{"compound": "BaSrTi2O6", "space_group": "Cm", "system": "+3% shear strain between [100] and [010]", "method": "optB86b-vdW", "calculated bandgap energy [eV]": 1.9, "observed": "BaSrTi2O6 (alloy, Pm-3m): band gap 3.46 eV (film, optical absorption edge)"}
{"compound": "InAlGa2O6", "space_group": "No. 8", "method": "PBEsol0", "calculated bandgap energy [eV]": 4.3}
{"compound": "GaN (gallium nitride)", "space_group": "No. 194", "system": "P = 6 GPa", "method": "rVV10", "calculated bandgap energy [eV]": 1.1, "observed": "GaN (wurtzite, P63mc) at ambient pressure: band gap 3.4 eV (at Γ)"}
{"compound": "Y4Sb2Se3", "space_group": "No. 215", "method": "LAK", "calculated bandgap energy [eV]": 0.2}